DFT results

rev-vdW-DF2 run on Sn2PtSSe5, In(Sn) (next to 1 S and 5 Se) in a sheet, 25% In substitution (remark: doubtful) finished: work function = 6.04 eV
DFT-LDA run on hexagonal ReB2, neutral O(i), 24-atom supercell finished: DOS within ~0.4 eV of EF = 0.195 states/eV per atom
PW91 run on WMoS4 (tungsten molybdenum sulfide) in P-6m2, neutral V(Mo), pure-element reservoirs, 24-atom supercell (remark: doubtful: it includes the strain energy of another functional's geometry) finished: ΔEf = 6.61 eV
DFT (PBE) run on A15 Nb3Sn in Pm-3n, Sb substituting for Sn, 25% Sb finished: a = 5.310 Å, mean dopant–neighbour distance over the 12 closest atoms = 2.954 Å, change in cell volume per atom = -0.338 %
rev-vdW-DF2 run on Mo4Se3Te5 in P3m1 finished: a = 3.447 Å, length of lattice vector c = 27.36 Å
DFT (PBEsol) run on PbSiGe2 in P3m1, (11-20) surface plane, 8.3 Å thick film finished: surface energy γ = 0.60 J/m^2
DFT (PBEsol) run on SnGe5Si2 in P3m1, As substituting for Si (site 2 of 2), 1 in 8 finished: a = 4.053 Å, length of lattice vector c = 13.27 Å, mean dopant–neighbour distance over the 4 closest atoms = 2.515 Å, change in cell volume per atom = 0.678 %
DFT (PBEsol) run on InGa2N3 (indium gallium nitride) in I-4m2, Ge(Ga), 1 in every 10, with +2% equibiaxial strain parallel to (001) in the ordered crystal's frame finished: a = 3.348 Å, length of lattice vector c = 13.83 Å, mean dopant–neighbour distance over the 4 closest atoms = 1.913 Å, change in cell volume per atom = 0.638 %
DFT-LDA run on D022 NbAl3 finished: DOS within ~0.4 eV of EF = 0.149 states/eV per atom
DFT (PBE) run on C15 LaRu2 in Fd-3m finished: cell volume per atom = 19.1 Å³/atom; vs measured: volume 19.05 Å³/atom (diffraction)
PBE+D3(BJ) run on Hf2ZrS3Se3 in Cm finished: cell volume per atom = 23.0 Å³/atom
DFT (PBEsol) run on Ge3Si in C2/m, (1 1 0) surface plane, 7.6 Å layer with hydrogen surface passivation finished: z_max − z_min of the non-H nuclei in the slab = 7.572 Å, minimum pair distance r_min (H atoms omitted) = 2.349 Å
DFT (PBEsol) run on Mn2Fe3 intermetallic in C2/m finished: shortest nearest-neighbor distance = 2.379 Å
DFT (PBEsol) run on Pt2GeSi in Pmn21, (1 0 0) surface plane, 5.4 Å thick film finished: average nearest-neighbour interatomic distance = 2.411 Å, separation of the film's two opposite outermost atomic planes = 3.790 Å, shortest nearest-neighbor distance = 2.369 Å
DFT (PBEsol) run on Fe3Co intermetallic in Cmmm, (0 1 0) surface plane, 4.0 Å thick film finished: average nearest-neighbour interatomic distance = 2.359 Å, separation of the film's two opposite outermost atomic planes = 1.947 Å, shortest nearest-neighbor distance = 2.294 Å
PET-OMAD-S (machine-learned potential) run on Hf4SeS3Te4, freestanding sheet finished: formation energy from the elements = -1.16 eV/atom